Computed values

Formula; Space group; Case; Theory; Calculated electronic band gap [eV]; expt.
Eu3Bi2; P-3m1; -; PBEsol; 0.00; -
InAl3S2Se4; P1, #1; -; DSH; 3.54; -
Ti2Hf2O; P4/mmm, #123; -; rev-vdW-DF2; 0.00; -
LiTaOsSi; F-43m; -; mBEEF; 0.43; -
Al3Ga2InSb6; P3m1, #156; under biaxial strain of +1% in the (11-20) plane; PBEsol; 0.00; -
Pb7Ge4Si; P3m1, #156; -; HSEsol+SOC; 0.00; -
AuLu2O2; I4/mmm, #139; -; HSE06; 0.00; -
Bi4Se4ICl3; Cm, #8; -; HSE06+D3(BJ); 1.79; -
BaMgAu2Zn2; P-3m1; on the lattice of BaMgAu2Al2; HSE06; 0.00; -
SnMn3Ge2; P6/mmm, #191; -; PBEsol+DMFT; 0.00; -
gamma-InSe; R3m, #160; uniaxial strain ε = -0.8% along [11-20]; HSE06+D3(BJ); 1.21; unstrained InSe (R3m): band gap 1.26 eV (300 K, Photoluminescence)
Be2CaPAs; I4mm, #107; lattice fixed to that of SrBe2PAs; PBEsol+D3(BJ); 0.54; -
zinc blende AlN; -; at 8 gigapascals; HSE06; 4.66; AlN (zincblende, F-43m) at ambient pressure: band gap 5.34 eV
Rh2Cu3; R-3m; +1.5% biaxial strain in the (0001) plane, other dimensions held; HSE06; 0.00; -
AlAgCl4; I-4, #82; -; HSE06; 5.34; -
AlGaAsSb; P3m1, #156; under biaxial strain of -3.6% in the (0001) plane; r2SCAN; 0.41; -
GaBP2; R3m, #160; -; evGW@r2SCAN; 1.33; -
CaLiSb; I4/mmm; -; WC; 0.00; -
AgLaO2; P6_3/mmc, #194; -; OFR2; 3.07; -
YLaMg; I4mm, #107; -; HSE12; 0.00; -
GaKSe2; C2/c, #15; under biaxial strain of +2.4% in the (001) plane; r2SCAN; 3.00; -
CuAgLa2Si2; P-6m2, #187; -; LDA; 0.00; -
SrAg5In; I-4m2; -; HSE06; 0.00; -
Al2SrC2; P-3m1, #164; under biaxial strain of +1.6% in the (0001) plane; HSE06; 1.15; -
Cs2GeF6; Fm-3m, #225; -; HSE06@PBE; 8.69; -
MgGeP2; P-4m2; -; optB86b-vdW; 0.22; MgGeP2 (sphalerite, F-43m): band gap 2.0 eV
GeSi11C2; R3m; -1.6% uniaxial strain along [0001]; HSE06; 0.00; -
PdCrHf2; Fm-3m, #225; -; HSE06; 0.00; -
GdNi2B2C; I4/mmm; -; HSE06; 0.00; -
Al2PAs; R3m, #160; -; HSE06; 2.07; -
AgAu5Si; P4/mmm, #123; -; r2SCAN; 0.00; -
AlAsO4; Cmcm, #63; -; LAK; 4.07; -